Computed values

NbTiAlC (P-6m2, no. 187) / DFT (LDA) (remark: doubtful: it includes the strain energy of another functional's geometry) / energy relative to the P-3m1 ordering: -23.92 meV atom⁻¹
chalcopyrite CuInSe2 (I-42d, no. 122) / PET-OMat-S (machine-learned potential) / cell volume per atom: 25 Å^3/atom [experimental value: volume = 24.24 Å³/atom (diffraction)]
PbSn (R-3m, no. 166), -3% biaxial strain in the (10-10) plane / DFT-PBE (remark: without LO-TO splitting) / highest phonon wavenumber at q = 0 (without LO–TO splitting): 86 cm⁻¹
chalcopyrite ZnGeAs2 / DFT-r2SCAN / cell volume per atom: 22 Å^3/atom [experimental value: volume = 22.40 Å³/atom (diffraction)]
LiPdGa2 (Pm-3m, no. 221) / DFT-PBEsol / E_f: -0.5 eV/atom
Co3NiSi8 (C2/m), +1% biaxial strain in the (001) plane, other dimensions held / DFT-PBE / density of states within about 0.4 eV of the Fermi energy: 0.274 states/eV per atom / strain energy E_s: 3.186 meV atom⁻¹ / mean in-plane normal stress in the tension-positive convention: 3.805 GPa
SiGeP2O (P21, no. 4) / rSCAN (remark: doubtful: it includes the strain energy of another functional's geometry) / E_f: -0.7 eV/atom
CdPbSi (P63/mmc) / MS2 (remark: doubtful) / density of states within about 0.2 eV of the Fermi energy: 0.464 states/eV per atom
Ca4NSbBr2 (I-4m2, no. 119), at 4 GPa / DFT-PBEsol (remark: doubtful) / hole effective mass m_h* harmonically averaged over directions: 0.806 m_e
Hf3Nb3C4 (P3m1), at 7.5 GPa / MS2 / density of states within about 0.2 eV of the Fermi energy: 0.464 states/eV per atom
KLiTa2O6 (Pmm2), +1.6% uniaxial strain along [010] / DFT (LDA) / CBM effective mass: 0.48 m_e
MoSiC2 (P3m1, no. 156) / DFT-PBEsol / density of states within about 0.4 eV of the Fermi energy: 0.432 states/eV per atom
Ga2Al5As7 (C2, no. 5) / DFT-PBEsol / hole effective mass m_h* harmonically averaged over directions: 0.190 m_e
Ba2ZrTiO6 (Fm-3m, no. 225) / DFT-PBEsol / mass density: 6.272 g/cc / avg. NN distance r_NN: 2.169 Å / cell parameter a: 8.142 Å / shortest Ti nearest-neighbor distance: 1.976 Å
Ni3Si (Pm-3m), +3.6% biaxial strain in the (111) plane / DFT-PBEsol (remark: doubtful) / density of states within about 0.2 eV of the Fermi energy: 0.481 states/eV per atom
Th3Ge2 (P4/mbm, no. 127), -2.25% biaxial strain in the (001) plane, other dimensions held / PET-OMat-S (machine-learned potential) / strain energy E_s: 17.21 meV atom⁻¹ / mean in-plane normal stress in the tension-positive convention: -4.772 GPa
InAlSn4P2 (P-6m2, no. 187) / DFT-PBEsol / calculated energy gap: 0.0 eV
Ga3InAlN5 (Cm, no. 8) / WC / calculated energy gap: 0.8 eV
L12 AuAg3 / revPBE / B_0: 104 GPa
GeSiN2O (Cm, no. 8), -1.5% uniaxial strain along [100] / HSE06@PBE / calculated lowest direct band-gap energy E_dir: 4.954 eV
Zr2IrAuSn2 (R3m) / GW (G₀W₀@PBE) / calculated energy gap: 1.4 eV
Tl2Cu2SnS4 (Ibam) / DFT-PBEsol / cell parameter a: 5.212 Å / b-axis lattice constant: 11.32 Å / unit-cell parameter c: 13.36 Å / mass density: 6.596 g/cc / avg. NN distance r_NN: 2.499 Å [experimental value: a = 5.379, b = 11.268, c = 13.413 Å (175 K, diffraction, on the paper's own axes)]
perovskite NaSbO3 (Pnma), started as Pnma / DFT-r2SCAN / calculated lowest direct band-gap energy E_dir: 2.064 eV [experimental value: NaSbO3 (ilmenite, R-3): band gap = 3.6 eV]
KLaSn2O6 (P4/mmm) / SevenNet-0 (machine-learned potential) / cell volume per atom: 14 Å^3/atom